Simulation summary

compound & symmetry & case & functional & remark & result & experimental value \\
\hline
ordered Si₀.₁₂₅Ge₀.₈₇₅ & P4̄3m & - & GGA-PBEsol & - & mean atomic volume 22.6 Å³/atom & - \\
zinc-blende GaAs & F-43m & - & GGA-PBEsol & - & Poisson's ratio ν_H in the Hill approximation 0.241; H_V (empirical estimate) 6.310 GPa; longitudinal sound velocity v_l (polycrystalline) 4.865 km/s; v_t (polycrystal) 2.840 km/s; Debye temperature (elastic) 328.9 K & Poisson's ratio = 0.24, Knoop hardness = 7.35 GPa (Knoop microindentation), longitudinal speed of sound = 5.24 km/s, transverse speed of sound = 3.35 km/s (single crystal, 300 K, piezoelectrically active shear mode), Debye temperature = 350 K \\
Fe₂Pt₃PdNi₂ & Pmm2 & -1.6% [001] uniaxial strain & GGA-PBE & - & mean density of states in a window of roughly ±0.2 eV centred on E_F 0.875 states/eV per atom; spin polarization P close to the Fermi level -51.33 %; largest atomic spin magnetic moment 3.133 μ_B & - \\
Mn₂Fe₂CoNi₃ & P4mm & at p = 10 GPa & GGA-PBEsol & doubtful & mean density of states in a window of roughly ±0.2 eV centred on E_F 1.192 states/eV per atom; spin polarization P close to the Fermi level 11.34 % & - \\
sillimanite (Al₂SiO₅) & - & biaxial ε_∥ = +1.6%, (100) plane & r²SCAN & - & m_h* (harmonic average over directions) 2.451 mₑ; E(ε) − E(0) 5.252 meV per atom; ⟨σ_∥⟩ (tension positive) 5.190 GPa & - \\
Sc5GaN6 & P-6m2 & - & GGA-PBEsol & - & theoretical E_gap 0.94 eV & - \\
TiIrCo₂ & P4/mmm & biaxial ε_∥ = +1%, (110) plane & r²SCAN & - & length of lattice vector a 3.669 Å; lattice constant c 3.701 Å; mass density 11.93 g/cm³; mean distance to the closest neighbouring atom 2.574 Å; minimum first-shell distance around Co 2.574 Å; maximum first-shell Co–neighbour separation r_max 2.615 Å & - \\
Sr3HfSnO7 & I4mm & - & r²SCAN & doubtful: it includes the strain energy of another functional's geometry & enthalpy of formation -3.12 eV atom⁻¹ & - \\
Li₂Pd₃SSe₈ & R3̄m & - & r²SCAN & - & mean density of states in a window of roughly ±0.4 eV centred on E_F 0.455 states/eV per atom & - \\
Mo2SSe3 & P3m1 & - & GFN1-xTB (tight binding) & doubtful: it relaxed to a cell whose proportions differ from the given one's by over 8% & theoretical E_gap 0.80 eV & - \\
beta-quartz silicon dioxide & - & biaxial ε_∥ = +1%, (112̄0) plane & PET-OMat-S (machine-learned potential) & - & mean atomic volume 14.2 Å³/atom & unstrained SiO2 (P6222): volume = 13.23 Å³/atom (diffraction) \\
ordered Si₀.₆₂₅Ge₀.₃₇₅ & P4̄3m & - & GW (G0W0 from PBE) & - & theoretical E_gap 0.91 eV & - \\
beta-gallium(II) selenide & P6₃/mmc & - & PBE+D3(BJ) & - & mean atomic volume 24.5 Å³/atom & volume = 24.24 Å³/atom (diffraction) \\
ordered CdS₀.₅Se₀.₅ & Cm & ordering with Cm symmetry, 50% of pairs unlike & r²SCAN & - & ΔE relative to the Cm ordered structure (44% unlike pairs) -1.042 meV per atom & - \\
perovskite rubidium cobalt fluoride & - & - & PET-OMat-S (machine-learned potential) & - & mean atomic volume 14.6 Å³/atom & - \\
ordered GeS₀.₅Te₀.₅ & Cm & +2.4% [100] uniaxial strain & rev-vdW-DF2 & - & CBM effective mass 0.18 mₑ & - \\
boron antimonide & P6₃/mmc & - & DFT-LDA & - & mean atomic volume 22.2 Å³/atom & - \\
ZnGeSi2N4 & I-4 & at 3 GPa & GGA-PBEsol & - & mean atomic volume 11.0 Å³/atom & - \\
CaAl₂ZrO₆ & P4/mmm & - & MACE-MPA-0 (machine-learned potential) & - & enthalpy of formation -3.03 eV atom⁻¹ & - \\
Ge4Si & C2/m & -0.8% biaxial strain in the (100) plane & Tersoff (force field) & - & E(ε) − E(0) 1.598 meV per atom; ⟨σ_∥⟩ (tension positive) -1.475 GPa & - \\
Ag₂CoVF₇ & Imma & - & PBE+U & - & mean atomic volume 14.2 Å³/atom & - \\
PdNi & R3̄m & biaxial ε_∥ = -1%, (0001) plane & MEAM (force field) & - & E(ε) − E(0) 2.957 meV per atom; ⟨σ_∥⟩ (tension positive) -3.708 GPa & - \\
MgCuP & Pnma & - & HSE & - & theoretical E_gap 0.51 eV & - \\
RhCo & P-6m2 & - & GGA-PBEsol & - & length of lattice vector a 2.619 Å; lattice constant c 4.136 Å; mass density 10.94 g/cm³; mean distance to the closest neighbouring atom 2.562 Å & - \\
ZnSnCl₆ & R3̄ & - & HSE06@PBE & - & theoretical E_gap 2.82 eV & - \\
AgAuPb₄ & I422 & - & MACE-MPA-0 (machine-learned potential) & - & elastic stiffness c44 10.61 GPa & - \\
tetragonal Bi₂Pd & - & - & DFT-LDA & - & lowest zone-centre optic mode frequency (negative when imaginary) 45.37 cm-1 & - \\
In₂GeSiO₇ & Pm & - & r²SCAN & doubtful: it includes the strain energy of another functional's geometry & enthalpy of formation -2.11 eV atom⁻¹ & - \\
W₃TiSi₅ & Cm & - & r²SCAN & - & mean bond length between the Ti site and its 4 nearest neighbours 2.533 Å & - \\
CaCd2ZnO4 & P3m1 & - & GGA-PBE & - & enthalpy of formation -1.51 eV atom⁻¹ & - \\
SbFeO₃ & R3c & AFM, alternating (0001) planes & PW91 & - & largest atomic spin magnetic moment 3.512 μ_B & - \\
Ta₄AlTe₈ & F4̄3m & - & optB88-vdW & doubtful & mean density of states in a window of roughly ±0.4 eV centred on E_F 0.473 states/eV per atom & - \\